DFT results

When Nb11Mo intermetallic in Immm, No. 71 is calculated with HSE12s, the volume is 17.6 Å³/atom.

We ran SCAN on CuZrP2 (copper zirconium phosphide) in P4/nmm, No. 129 and found that its density of states within about 0.2 eV of the Fermi level is 0.311 states/eV per atom.

When Ba2LaNbO6 (barium lanthanum niobium oxide) in Fm-3m, No. 225 is calculated with PET-OMat-S (machine-learned potential), the volume is 16.9 Å³/atom. In experiments on Ba2LaNbO6 (C2/m), the volume is 16.10 Å³/atom (diffraction).

We ran TPSSh on Sn2HfGe3Se12 in P1, No. 1 and found that its calculated band gap is 1.93 eV.

When Mg5Y in C2/m is calculated with DFT-r2SCAN, the density is 2.384 g/cm³, the mean distance to the nearest neighbour is 3.096 Å, the lattice constant a is 11.83 Å, the lattice constant b is 3.724 Å, the lattice constant c is 6.987 Å and the β of the conventional cell is 107.8 °.

When ZrPt6Ag intermetallic in P4/mmm, No. 123 (-1.2% (001) biaxial strain) is calculated with DFT-HSE06, the density of states within about 0.2 eV of the Fermi level is 0.578 states/eV per atom.

We ran DFT-r2SCAN on BaSrMgGa2Bi4 in Cm, No. 8 (remark: doubtful) and found that its density of states within about 0.2 eV of the Fermi level is 0.200 states/eV per atom.

We ran SevenNet-0 (machine-learned potential) on HgBe2Zn2STe4 in P1, No. 1 and found that its volume is 25.7 Å³/atom.

When Ga6As5Sb in P3m1, No. 156 is calculated with DFT-HSE06, the calculated band gap is 0.51 eV.

We ran DFT-r2SCAN on AuTaF6 (gold tantalum fluoride) in P42/mcm, No. 132 and found that its lowest optical phonon at the zone centre (negative if imaginary) is -38.85 cm⁻¹, its mean electronic relative permittivity is 2.739 and its long-wavelength refractive index (mean over directions) is 1.655.

We ran DFT-PBEsol on BaSrGeAs2 in P21, No. 4 and found that its volume is 28.7 Å³/atom.

When C10H12N2O8S2 in P-1, No. 2 (at 2 gigapascals) is calculated with r2SCANh, the calculated smallest direct gap is 4.866 eV.

When Ag3TiF7 in R3m is calculated with DFT (LDA) (remark: doubtful), the hole mass (harmonic mean over directions) is 3.161 m_e.

When GeO2 in Ama2, No. 40 is calculated with mBJ, the mean electron mass is 0.66 m_e.

When Ba4TiRuO8 in Cmmm is calculated with DFT-HSE06, the lattice constant a is 5.695 Å, the lattice constant b is 13.18 Å, the lattice constant c is 5.692 Å, the density is 6.424 g/cm³, the mean distance to the nearest neighbour is 2.191 Å and the shortest distance from Ba to its first shell of neighbours is 2.743 Å.

When RbRhS2 in R3m is calculated with BEEF-vdW, the energy of formation is -0.76 eV/atom.

When BeMg4Se3Te2 in Imm2 is calculated with DFT-r2SCAN, the calculated smallest direct gap is 2.540 eV.

We ran WC on MgCd3Te4 (magnesium cadmium telluride) in Pm-3m, No. 221 and found that its density of states within about 0.2 eV of the Fermi level is 0.487 states/eV per atom.

When MgNi2Te3 (magnesium nickel telluride) in P6322, No. 182 (-1.6% (0001) biaxial strain) is calculated with DFT-PBEsol, the density of states within about 0.4 eV of the Fermi level is 0.583 states/eV per atom, the energy relative to the unstrained cell is 3.888 meV/atom and the mean in-plane stress, positive in tension is -1.872 GPa.

When Ag2Sb2MnSe6 in C2/m, No. 12 is calculated with DFT-HSE06, the net moment is 0.43 μB/atom.

When Hf2CoPd9 in P4/mmm is calculated with PET-OMat-S (machine-learned potential), the lowest optical phonon at the zone centre (negative if imaginary) is 68.91 cm⁻¹.

We ran mBJ on AgNa2AsS4 in Pmn21, No. 31 (remark: doubtful: the result may have an error that comes from the set-up or the analysis) and found that its mean electron mass is 1.07 m_e.

We ran DFT-PBEsol on Mn3Ni5 in Cmmm (-2% uniaxial strain along [010]) and found that its volume is 11.2 Å³/atom.

When In6AlSb6As in R3m, No. 160 (at 2 gigapascals) is calculated with DFT-r2SCAN, the density of states within about 0.4 eV of the Fermi level is 0.049 states/eV per atom.